Computed values

BaSr₂Ga₂Al₃ (No. 194), Tl at the Ga position, substituted fraction x = 1/8 by PET-OMat-S (machine-learned potential) → substitution energy 0.27 eV
InAl₂As₂Sb (No. 119), (100) face, 4.2 Å thick layer by r2SCAN meta-GGA → surface energy 0.55 J/m2
TaNb₆Mo₂ (No. 12), (100) face, 9.7 Å thick layer by r2SCAN+SOC (remark: doubtful: it includes the strain energy of another functional's geometry) → surface energy 2.94 J/m2
Pb₈S₃SeTe₄ (No. 166), neutral Te vacancy (site 2 of 2), calculated in a cell of 32 atoms by AM05 → net spin moment of the cell 0.000 μB, largest spin moment on one atom 0.000 μB
HfZr₂Se₂Te₄ (No. 1), I at the Te position (site 1 of 4), substituted fraction x = 1/16 by MGGAC → density of states within about 0.4 eV of the Fermi level 0.268 states/eV per atom
A15 Mo3Sn (Pm-3n), Lu substituting for Mo, 1 in 24 by HSE12 → density of states within about 0.4 eV of the Fermi level 0.406 states/eV per atom
Sc2Pt3Sn (P-3m1), Al substituting for Sn, 1 in 6 by r2SCAN meta-GGA → density of states within about 0.4 eV of the Fermi level 0.451 states/eV per atom
CaScSe₂ (No. 166), (10-10) face, 6.8 Å thick layer by r2SCAN meta-GGA → mean distance to the nearest neighbour 2.659 Å, distance between the film's outermost nuclei 6.064 Å, shortest distance between two atoms 2.505 Å
Y₂CoZn (No. 123), (110) face, 9.6 Å thick layer by MACE-MPA-0 (machine-learned potential) → surface energy 1.02 J/m2
YZnGa₂ (No. 123), neutral Y vacancy, 32-atom supercell, referenced to the pure elements by PET-OMAD-S (machine-learned potential) → formation energy 3.10 eV
Hf4ZrSSe9 (P3m1), neutral Zr-on-Hf antisite (site 4 of 4), 45-atom cell, from the pure elements by rev-vdW-DF2 (remark: doubtful: it includes the strain energy of another functional's geometry) → formation energy -0.05 eV
LaCuIn2 (Cmcm) by PET-OMat-S (machine-learned potential) → lowest optical phonon at the zone centre (negative if imaginary) 57.11 cm⁻¹
VOF2 (Imm2), sheet, 3 layers by HSE06+D3 → mean distance to the nearest neighbour 1.780 Å, height between the outermost atoms 11.29 Å, mean spacing of the layers 4.428 Å
HfRhZn₂ (No. 35) by PET-MAD-S 1.6 (machine-learned potential) (remark: doubtful: it relaxed to a cell whose proportions differ from the given one's by over 8%) → shear modulus (Hill average) 26.43 GPa, Young's modulus (Hill average) 73.58 GPa, Poisson's ratio (Hill average) 0.392, longitudinal speed of sound in a polycrystal 3.726 km/s, transverse speed of sound in a polycrystal 1.569 km/s, elastic Debye temperature 209.9 K
RbKZrCl₆ (No. 82) by WC → volume 29.1 Å³/atom
In₆NAs₅ (No. 8), Sn at the As position (site 2 of 3), substituted fraction x = 1/15 by HSE06 hybrid DFT → calculated gap between filled and empty levels 0.000 eV
CdSnO₂ (No. 6), neutral Cd vacancy (site 3 of 3), calculated in a cell of 24 atoms by r2SCAN meta-GGA → calculated widest gap near the Fermi level 0.713 eV, calculated gap between filled and empty levels 0.713 eV
Ga₄Al₂As₃P₃ (No. 5) by DFT (PBEsol) → volume 21.4 Å³/atom
Hf₂AlN MAX phase (No. 194), neutral N-on-Al antisite, 32-atom supercell, referenced to the pure elements by r2SCAN+SOC (remark: doubtful: it includes the strain energy of another functional's geometry) → formation energy 1.23 eV
Hf2CoAu (P21/m), (010) surface, 6.2 Å film by HSE06 hybrid DFT (remark: doubtful: it includes the strain energy of another functional's geometry) → surface energy 2.08 J/m2
TaPtTe₅ (No. 11), neutral Te vacancy (2-fold site), 28-atom supercell, referenced to the pure elements by r2SCAN+D3(BJ) → formation energy 1.92 eV
Au₂GeBi₂ (No. 2), (010) face, 12.0 Å thick layer by r2SCAN meta-GGA (remark: doubtful: it includes the strain energy of another functional's geometry) → surface energy 0.46 J/m2
Zr₃InC (No. 12), (110) face, 8.4 Å thick layer by r2SCAN meta-GGA → density of states within about 0.2 eV of the Fermi level 0.750 states/eV per atom
UCuPO (No. 129) by r2SCAN meta-GGA → density of states within about 0.2 eV of the Fermi level 0.721 states/eV per atom, spin polarisation near the Fermi level 95.58 %, largest spin moment on one atom 2.045 μB; vs lab value: ordered moment = 2.42 μB (for U, 2 K, neutron powder diffraction)
Ba₂CoB₂O₆ (No. 12), (100) face, 12.5 Å thick layer by DFT (PBEsol) (remark: not the ground state) → ionization energy 2.73 eV
Cu6TaVTe8 (P-4m2), neutral Ta-on-Te antisite (next to 3 Cu and 1 Ta), 32-atom cell by DFT (PBEsol) → net spin moment of the cell 1 μB, largest spin moment on one atom 0.452 μB
Nb5Ga3 (I4/mcm), (101) surface, 4.5 Å film by r2SCAN meta-GGA → surface energy 2.08 J/m2
AlInV2O8 (C2/m) by GAM → volume 12.7 Å³/atom
PdAu₃In₃Sn₃ (No. 156), neutral Sn-on-Au antisite (next to 1 Au, 1 In and 6 Sn), calculated in a cell of 30 atoms by DFT-LDA (remark: doubtful) → density of states within about 0.4 eV of the Fermi level 0.380 states/eV per atom
Zr₈NO₃ (No. 12), neutral native O interstitial, 36-atom supercell, referenced to the pure elements by DFT-LDA (remark: doubtful: it includes the strain energy of another functional's geometry) → formation energy -5.95 eV
SrGa2Si2 (P-3m1), (11-20) surface, 8.4 Å film by PET-OMat-S (machine-learned potential) → surface energy 0.60 J/m2
GaAl₂B₂As₅ (No. 160), Pb at the Ga position, substituted fraction x = 1/4 by r2SCAN meta-GGA → lattice constant a 3.786 Å, lattice constant c 47.23 Å, mean distance from the doped site to its 4 nearest neighbours 2.664 Å, change in volume per atom 2.080 %